* AuSrP (space group P213): SevenNet-0 (machine-learned potential) G_Hill 14.72 GPa, Hill Young's modulus EH 40.39 GPa, elastic modulus C11 66.96 GPa, elastic modulus C12 45.24 GPa, elastic modulus C44 18.06 GPa, Poisson's ratio νH in the Hill approximation 0.372
* UNCl (space group P4/nmm), S substituting for N, 1 in 8: PBEsol+U total magnetic moment per cell 17 μB, maximum local spin moment 2.222 μB
* ordered Cd0.2Hg0.8Se0.4Te0.6 (space group F222), Bi_Te defect (next to 4 Hg), 1 in 9: HSE06 calculated E_gap (HOMO-LUMO) 0.000 eV
* VYbO4 (space group I41/amd), (110)-oriented surface, 7.4 Å film: r²SCAN (remark: doubtful: it includes the strain energy of another functional's geometry) specific surface energy 0.97 J m⁻²
* Ga2InN2As (space group Imm2), (010)-oriented surface, 3.6 Å film: MACE-MPA-0 (machine-learned potential) specific surface energy 0.43 J m⁻²
* ordered Cd0.6Hg0.4Se0.4Te0.6 (space group Cm), V_Se^0 defect (next to 1 Cd and 3 Hg), 30-atom cell, from the pure elements: vdW-DF2 (remark: doubtful: it includes the strain energy of another functional's geometry) defect formation enthalpy ΔHf 1.01 eV
* Cu2Ag7 (space group C2/m), (100)-oriented surface, 17.3 Å film: r²SCAN D(E) averaged from about 0.2 eV below to about 0.2 eV above EF 0.281 states/eV per atom
* PdBe12 (space group I4/mmm), V_Pd^0 defect, 52-atom cell: r²SCAN mean radial displacement of the defect's first coordination shell (positive outward) -0.009 Å, maximum change in position of a host atom 0.043 Å
* Y2SnTe4 (space group C2/m): PBEsol electron effective mass 0.26 m_0
* AlRuSrO6 (space group P312), Sr_i^0 defect, 27-atom cell: PBEsol+DMFT largest lasting magnetic moment of any d shell in the paramagnetic regime 1.227 μB, max. d-shell μ_inst 1.977 μB
* IrKCs2H6 (space group Fm-3m): PET-MAD-S 1.6 (machine-learned potential) G_Hill 13.89 GPa, Hill Young's modulus EH 34.74 GPa, elastic modulus C11 40.80 GPa, elastic modulus C12 14.44 GPa, elastic modulus C44 14.38 GPa, Poisson's ratio νH in the Hill approximation 0.251
* AuMg2Ba (space group R3m), Pd_Au defect, 1 in 8: TM (remark: doubtful: it includes the strain energy of another functional's geometry) substitutional energy 0.06 eV
* Ga3CuHf3 (space group C2/m), Zr_Hf defect (9-fold site), 1 in 18: BEEF-vdW (remark: doubtful: it includes the strain energy of another functional's geometry) substitutional energy -0.25 eV
* VTi2HfSi8 (space group P1), Vac_Si^0 defect (next to 2 Hf, 2 Si and 4 Ti), 36-atom cell: HSE06 D(E) averaged from about 0.4 eV below to about 0.4 eV above EF 0.252 states/eV per atom
* Ga3AlSeTe5 (space group Cm), As substituting for Te (site 2 of 5), 1 in 15: PBEsol substitutional energy 0.51 eV
* AgZnVO4, (100) film, about 8 Å thick, with S for the outermost O: PBEsol CBM depth below vacuum 4.91 eV
* monoclinic NbLaO4, Ba_La defect, 1 in 4: TASK calculated width of the largest electronic gap close to EF 4.762 eV, calculated E_gap (HOMO-LUMO) 0.000 eV; vs measured: NbLaO4 (C2/c): optical gap = 4.35 eV (from a fit that allows for excitons, at an unstated temperature, by diffuse reflectance, on a powder)
* Y8Ge5Sn (space group I-4): r²SCAN unit-cell parameter a 8.948 Å, c-axis length 8.887 Å
* Ga4Sc2La (space group Immm): PET-MAD-S 1.6 (machine-learned potential) (remark: without LO-TO splitting) ω_max(Γ) 219 cm^-1
* Cd3O2Cl2 (space group P21/c), (010)-oriented surface, 10.1 Å film: HSE06 calculated lowest direct band-gap energy E_dir 2.853 eV
* CuWTi2 (space group P4/mmm), V_W^0 defect, 32-atom cell, from the pure elements: rev-vdW-DF2 (remark: doubtful: it includes the strain energy of another functional's geometry) defect formation enthalpy ΔHf 1.91 eV
* SnTaTi2 (space group P42/mmc), V_Ti^0 defect, 32-atom cell: r²SCAN+SOC D(E) averaged from about 0.4 eV below to about 0.4 eV above EF 1.220 states/eV per atom
* HfZrRuCo (space group F-43m): r²SCAN formation energy per atom -0.58 eV per atom
* CuUBa2O6 (space group I4/m), S_O defect (4-fold site), 1 in 18: r²SCAN maximum local spin moment 0.642 μB